First-principles data

According to r²SCAN, the D019 Ti₃In (101̄0) surface in No. 194 has a work function of 4.2 eV.
At the HSE level, cubic Mg₃Sb₂ shows a calculated Eg^dir of 1.78 eV.
At the r²SCAN level, CaGa2O4 in P21/c shows a bulk modulus B0 of 86 GPa.
According to r²SCAN, Al3 Mn4 Ni2 in No. 139 has a bulk modulus B0 of 90 GPa.
According to full matrix elements in PBEsol, on HSE06's bands, chalcopyrite CuAlS₂ (carriers: electrons) has an electron mobility calculated with full electron–phonon matrix elements of 510 cm²/Vs.
According to HSE, ordered Sc₀.₅Al₀.₅N in No. 26 has a calculated Eg^dir of 4.27 eV.
According to r²SCAN, Bi2 Ca1 O4 in No. 2 has an enthalpy of formation of -1.9 eV/atom.
At the r²SCAN level, As6 Cu1 Na1 Si6 in No. 10 shows a magnetic moment of 0.0 μ_B/atom.
According to r²SCAN, the (105) surface of Sc4ZrP5 in Immm has a surface energy σ of 0.8 J m⁻².
At the phonons at Γ and the response to a field (r²SCAN) level, Ag2 O2 Zn1 in No. 15 shows a zero-frequency dielectric constant ε(0) given to AMSET of 7.5 and an effective polar-mode energy Epo of 48 meV.
According to r²SCAN, B2 S3 Ti4 in No. 187 has a magnetic moment of 0.0 μ_B/atom.
At the r²SCAN, from the Fermi surface level, I1 Sb2 Te2 in No. 139 shows an average Drude plasma frequency of 5.58 eV.
At the r²SCAN level, C4 N1 Nb5 in No. 87 shows a magnetic moment of 0.0 μ_B/atom.
At the r²SCAN level, PbLa4Ti4O15 in P-3c1 shows a high-frequency dielectric constant of 5.86, a lowest Γ-point optical vibrational wavenumber of 42 cm^-1, a max. Gamma-point phonon frequency (incl. LO/TO splitting) of 769 cm^-1 and an average frequency of the IR-active modes of 89 cm^-1.
According to HSE, Cu7 O9 Sr2 in No. 10 has a calculated Eg^dir of 3.19 eV and a calculated density of 5.22 g/cc.
According to r²SCAN+rVV10, the Al1 Bi2 Cs3 (100) surface in No. 14 has an E_vac − E_VBM of 1.9 eV.
At the r²SCAN level, Ga12 K4 P10 Zn1 in No. 217 shows a modulus of rigidity of 48 GPa and a Young's modulus of 115 GPa.
According to r²SCAN, Al4 P4 S1 Zn1 in No. 160 (temperature: 300, grain: 20) has a phonon thermal conductivity κph in the direction where it is highest, from the Boltzmann equation with r2SCAN at room temperature of 29.21 W/m-K, an isotopically pure average lattice thermal conductivity at room temperature (r2SCAN, BTE) of 24.25 W/m-K, a four-phonon scattering fraction for heat-carrying modes at room temperature from the Boltzmann transport equation with r2SCAN of 7.8 %, a Λ at κ_cum/κL = 0.5 (r2SCAN phonon BTE, 300 K) of 78.3 nm, a κL along a at room temperature (BTE, r2SCAN) of 29.21 W/m-K and a κ_lat,b (300 K, BTE, r2SCAN) of 29.21 W/m-K.
According to r²SCAN, the F2 S1 Sr2 (011̄3) surface in No. 164 has a surface energy σ of 0.6 J m⁻².
According to r²SCAN, Cu2BeSiSe4 in I-4 has a magnetic moment of 0.0 μ_B/atom.
At the r²SCAN+rVV10 level, the I2 Mg1 (100) surface in No. 72 shows a surface energy σ of 0.1 J m⁻².
According to r²SCAN, alpha-Cr₂O₃ has an atomic volume of 10 Å³ per atom. In experiments on Cr2O3 (R-3c), the volume is 9.62 Å³/atom (diffraction).
At the r²SCAN+U level, Ni9 O10 in No. 2 shows a Λ50 (r2SCAN+U phonon BTE, 300 K) of 59.2 nm, a relative weight of four-phonon processes in the scattering of heat-conducting phonons at room temperature (r2SCAN+U Boltzmann transport) of 3.0 % and an enhancement of lattice thermal conductivity by isotopic purification at room temperature (r2SCAN+U) of 1.7 %.
At the Meep, on r²SCAN level, B1 Re2 Ta1 in No. 63 shows an extinction ratio of the wire grid at 365 nm of 46.8 dB and a wire-grid polarizer transmittance at 365 nm of 60 %.
According to r²SCAN, Ga10 Ge1 Mg1 N24 Na4 in No. 36 has a magnetic moment of 0.0 μ_B/atom.
At the Meep, on r²SCAN with the gap of HSE06 level, thortveitite-type Sc₂Ge₂O₇ shows an extinction ratio of the wire grid at 193 nm of 2.0 dB and a wire-grid polarizer transmittance at 193 nm of 86 %.
According to r²SCAN+rVV10, 3R-MoTe2 in R3m has a calculated density of 7.53 g/cc, an energy above the convex hull of competing phases of -75 meV/atom and a cohesion energy of 3.97 eV/atom. Measurements on MoTe2 (P63/mmc) find a density of 7.7 g/cm³ and a cohesive energy of 4.05 eV per atom (heats of formation).
According to Boltzmann equation in r²SCAN+rVV10, Al1 S1 in No. 166 (temperature: 300) has a lattice thermal conductivity (κxx + κyy + κzz)/3 at room temperature (r2SCAN, BTE) of 30.07 W/m-K, a lowest directional κL at room temperature (r2SCAN+vdW) of 2.73 W/m-K, a max-to-min anisotropy ratio of the phonon thermal conductivity at room temperature from r²SCAN BTE calculations of 16.01, a mean fractional phonon linewidth ⟨Γ/ω⟩ at room temperature from vdW-corrected r²SCAN of 0.7 % and a relative coherence contribution to the lattice thermal conductivity at room temperature (BTE, r2SCAN) of 0.12 %.
According to HSE, ordered NaIn₀.₅Al₀.₅Sn₂ in No. 5 has a calculated Eg^dir of 0.93 eV.
At the HSE level, Cu4Ti11S24 in R-3 shows a magnetic moment of 0.0 μ_B/atom.
According to r²SCAN+rVV10, Al1 K1 O2 in No. 33 has a magnetic moment of 0.0 μ_B/atom.
At the r²SCAN level, Ag2 Al3 Pr1 in No. 191 shows a r2SCAN resistivity of a square wire of width 8 nm at room temperature of 36.4 micro-ohm cm.